Calculations on Sr₂TiPbO₆ [P4/mmm] with DFT-PBEsol yield an a-axis lattice constant of 5.722 Å, a unit-cell edge length c of 4.084 Å, a crystallographic density D_x of 6.535 g/cm³, an avg. NN distance r_NN of 2.149 Å, a shortest Pb–neighbor distance in the first coordination shell of 2.042 Å and a d_max from Pb to its first coordination shell of 2.117 Å. Calculations on Sr₂RuSnO₆ [P4/mmm] (8 GPa) with DFT-PBE (remark: not the ground state; doubtful) yield a net spin moment of 0.17 μB/atom. Calculations on TiGeO4 [Cmmm] (+0.5% biaxial strain in the (010) plane) with DFT-PBEsol yield an a-axis lattice constant of 6.431 Å, a lattice parameter b of 6.420 Å, a unit-cell edge length c of 2.911 Å, a crystallographic density D_x of 5.099 g/cm³, an avg. NN distance r_NN of 1.919 Å and a shortest O–neighbor distance in the first coordination shell of 1.902 Å. With PET-MAD-S 1.6 (machine-learned potential), we obtain for InGaN₂ [P3m1] (+1.5% [11̄00] uniaxial strain, lateral dimensions fixed) a minimum optical phonon frequency ω_min at the Γ point (imaginary modes negative) of 112.1 cm^-1. Calculations on a two-dimensional crystal of GeS₂ (ε_biax = -0.8% in plane) with SevenNet-l3i5 (machine-learned potential) (remark: without LO-TO splitting) yield a highest optical phonon frequency at Γ of 415 cm^-1. Calculations on CdTiO₃ [R3c] (constrained to the CdZrO₃ lattice) with DFT-PBEsol yield an elastic tensor component C11 of 142.5 GPa, an elastic tensor component C12 of 65.42 GPa, an elastic tensor component C13 of 2.88 GPa, an elastic tensor component C33 of 78.59 GPa and an elastic tensor component C44 of 7.61 GPa. With MACE-MPA-0 (machine-learned potential), we obtain for Li2Pd3SSe8 [R-3m] (remark: without LO-TO splitting) a highest optical phonon frequency at Γ of 329 cm^-1. With DFT-PBEsol, we obtain for rock-salt LaSe [Fm3̄m] (remark: without LO-TO splitting) a highest optical phonon frequency at Γ of 188 cm^-1. Calculations on Li₄Cl₃Br [R3̄m] (2 GPa) with DFT-PBE yield an average volume per atom of 17.1 Å3/atom. With DFT-PBE, we obtain for Co₉Ag [Amm2] a ΔE_f of 0.14 eV/atom. With DFT-PBEsol, we obtain for WTiO4 [Cmmm] (at 7.5 GPa) an average volume per atom of 10.5 Å3/atom. Calculations on MgHgS₂ [P4̄m2] with DFT-PBEsol yield an elastic tensor component C13 of 51.92 GPa, an elastic tensor component C33 of 65.21 GPa, an elastic tensor component C44 of 24.56 GPa, an isotropic Poisson ratio (VRH) of 0.370, a polycrystalline P-wave velocity of 4.016 km s⁻¹ and a speed of sound (shear waves, polycrystal) of 1.824 km s⁻¹. With optB88-vdW, we obtain for Ti₃TlC [Pm3̄m] a ΔE_f of -0.50 eV/atom. Calculations on rhombohedral Sb (0.5 GPa) with DFT-PBE yield an average volume per atom of 31.4 Å3/atom. In the lab, Sb (R-3m) at ambient pressure shows a volume of 30.21 Å³/atom (299 K, diffraction). Calculations on zinc-blende SiGe [F4̄3m] (-0.8% equibiaxial strain in (001)) with HSE06@PBE yield a calculated band gap E_g of 0.99 eV. As measured, Si0.5Ge0.5 (alloy, amorphous) has an optical gap of 1.45 eV (film, hydrogenated a-Si,Ge:H, about 50 at.% Ge, glow discharge, Tauc plot). With PET-OMat-S+D3(BJ) (machine-learned potential), we obtain for W₂SSe₃ [P3̄m1] (1.5 GPa) an average volume per atom of 18.8 Å3/atom. With DFT (r2SCAN), we obtain for Ba₂SrPbHf₄O₁₂ [I4/mmm] (-0.8% strain applied along the [100] axis) an average volume per atom of 14.1 Å3/atom. With PET-OMat-S (machine-learned potential), we obtain for Fe₃CoPd₃ [Cm] a minimum optical phonon frequency ω_min at the Γ point (imaginary modes negative) of 90.27 cm^-1. Calculations on InAlSb₂ [Cm] (+1% equibiaxial strain in (100)) with PBEsol+SOC yield a D(E) averaged from about 0.2 eV below to about 0.2 eV above E_F of 0.446 states/eV per atom. With rVV10, we obtain for WCr3O12 [Pm] (-1.5% biaxial strain in the (001) plane) an E_strained − E_unstrained of 1.270 meV/atom and an avg. in-plane stress (+ = tension) of -1.103 GPa. With PET-OMAD-S (machine-learned potential), we obtain for YSc₄In₂N₇ [R3m] a ΔE_f of -1.39 eV/atom. Calculations on WC [Cmcm] (-3.6% [100] uniaxial strain, lateral dimensions fixed) with DFT-PBEsol yield an avg. NN distance r_NN of 2.090 Å, a shortest C–neighbor distance in the first coordination shell of 2.090 Å and a d_max from C to its first coordination shell of 2.204 Å. Calculations on MnFeNi₆ [P4/mmm] (+3.6% equibiaxial strain in (110)) with DFT-PBE yield a net spin moment of 1.27 μB/atom. With PBE0@PBE, we obtain for alpha-GaPO₄ [P3₁21] a calculated band gap E_g of 7.10 eV. Measurements on GaPO4 (P3121) find a band gap of 7.1 eV.